First-principles data

## CsCrTe$_2$ in R3m
PBEsol+U results
largest on-site spin moment: 3.692 Bohr magnetons

## SrB$_6$ (strontium hexaboride) in Pm-3m, (110) surface plane, 5.9 Å thick film
r²SCAN results
computed E$_g$: 0.00 eV
measured: bulk SrB6 (cubic hexaboride (CaB6 type), Pm-3m): band gap 1.0 eV (20 K, ARPES)

## CdHg$_3$Zn$_6$S$_{10}$ in Pm
PBEsol results
atomic volume: 21.5 Å3/atom

## chalcopyrite magnesium germanium arsenide, B dopant on a Ge site, 1 out of 8
r²SCAN results
a: 5.935 Å
unit cell dimension c: 10.84 Å
average of the 4 shortest interatomic distances from the doping site: 2.115 Å
volumetric strain based on volume per atom: -3.138 %

## Cs2MgSnTe4 in I-42m, (100) surface, 4.5 Å film
PBEsol+D3(BJ) results
ionization energy: 5.02 eV

## CdZn$_4$Se$_4$Te in Imm2, (100) surface plane, 8.2 Å thick film
HSEsol results
remark: doubtful: it includes the strain energy of another functional's geometry
E$_{surf}$: 0.36 J m-2

## CsCl-type cobalt monosilicide
LDA results
density of electronic states g(E) within roughly 0.4 eV on either side of the Fermi level: 0.823 states/eV per atom
spin polarisation in the vicinity of the Fermi level: -12.56 %
largest on-site spin moment: 0.259 Bohr magnetons

## FrLi$_2$As in Pmmn, (010) surface plane, 14.1 Å thick film
r²SCAN results
EA: 1.81 eV

## TaVB$_3$ in Cmcm, (001) surface plane, 6.1 Å thick film
PBEsol results
workfunction: 4.76 eV

## TiSe$_2$ (titanium diselenide) in R-3m, ultrathin sheet, 1L
r²SCAN+D3(BJ) results
density of electronic states g(E) within roughly 0.2 eV on either side of the Fermi level: 0.272 states/eV per atom

## LuPtP in P-6m2, (11-20) surface, 8.1 Å film
r²SCAN results
density of electronic states g(E) within roughly 0.2 eV on either side of the Fermi level: 0.313 states/eV per atom

## Mn2NiO8 in P-3, sheet, 1 layer
LDA results
EA: 7.42 eV

## spinel CdAl2O4 in Fd-3m
PBEsol results
formation enthalpy: -2.54 eV atom⁻¹
measured: formation enthalpy -1917 kJ/mol, or -2.838 eV/atom (298 K, Kubaschewski's thermochemical tables)

## Ag$_3$Al$_7$ in C2/m
r²SCAN results
atomic volume: 16.4 Å3/atom

## Co5Al in P-62m, neutral Co vacancy (next to 2 Al and 10 Co), 36-atom cell
PBEsol results
density of electronic states g(E) within roughly 0.4 eV on either side of the Fermi level: 1.152 states/eV per atom
spin polarisation in the vicinity of the Fermi level: -54.15 %
net magnetic moment of the simulation cell (spin only): 39.33 Bohr magnetons
largest on-site spin moment: 1.534 Bohr magnetons

## CaZrO3 in Cmcm, (010) surface, 10.3 Å film
LDA results
EA: 1.56 eV

## Ni$_2$HfGe$_2$ in I4/mmm, neutral Ge-on-Ni antisite, 25-atom supercell
r²SCAN results
average outward breathing displacement of the defect's nearest neighbours: 0.188 Å
max. displacement of host atoms: 0.194 Å

## Sr4Cu4SOSe2F4 in I4mm
r²SCAN+D4 results
electron band mass: 0.36 mₑ

## Pt2Ga2Al in P-3m1, (10-10) surface, 11.0 Å film
r²SCAN results
density of electronic states g(E) within roughly 0.2 eV on either side of the Fermi level: 0.306 states/eV per atom

## NbPt$_6$Ni$_2$ in C2/m, (100) surface plane, 11.0 Å thick film
r²SCAN results
mean distance to the closest neighbouring atom: 2.606 Å
extent of the slab's atomic coordinates along the surface normal: 9.897 Å
separation of the closest pair of atoms: 2.522 Å

## Cs4RuO4 in I4/m, (001) surface, 11.8 Å film
r²SCAN+D3(BJ)-ATM results
remark: not the ground state
ionization energy: 2.20 eV

## Mn$_2$NiAl$_3$ in P4/mmm, (101) surface plane, 8.0 Å thick film
r²SCAN results
workfunction: 4.11 eV

## Ca$_2$RuIrSn$_4$ in Amm2, Fe dopant on an Ir site, 1 out of 4
r²SCAN results
substitution energy: 1.70 eV

## Pt2PdZn4 in I4/mmm
HSE12 results
density of electronic states g(E) within roughly 0.4 eV on either side of the Fermi level: 0.188 states/eV per atom

## Ca2Ga3Al in Cm, (010) surface, 9.0 Å film
r²SCAN+D3(BJ) results
E$_{surf}$: 1.15 J m-2

## HgInCl in I4/mmm, Pb dopant on an In site, 1 out of 10
OFR2 results
remark: doubtful: it includes the strain energy of another functional's geometry
substitution energy: 0.37 eV

## Ga$_7$N$_3$SbAs$_3$ in R3
HSE06 results
atomic volume: 17.6 Å3/atom

## Ge$_2$Si$_5$C in Cm
HSE06 results
remark: doubtful: it includes the strain energy of another functional's geometry
formation enthalpy: 0.30 eV atom⁻¹

## Hf3TiSe5Te3 in P3m1
HSE06+D3(BJ) results
formation enthalpy: -1.26 eV atom⁻¹

## Hf$_4$MoPd$_3$ in P4/mmm, (110) surface plane, 9.2 Å thick film
HSE06 results
workfunction: 3.98 eV

## B-type europium(III) oxide, Zr dopant on a Eu site (site 3 of 3), 1 out of 12
PBEsol results
density of electronic states g(E) within roughly 0.4 eV on either side of the Fermi level: 1.943 states/eV per atom
spin polarisation in the vicinity of the Fermi level: 100 %
net magnetic moment of the simulation cell (spin only): 67 Bohr magnetons
largest on-site spin moment: 6.112 Bohr magnetons

## In$_3$NAsSb in Cm
HSEsol results
computed E$_g$: 0.00 eV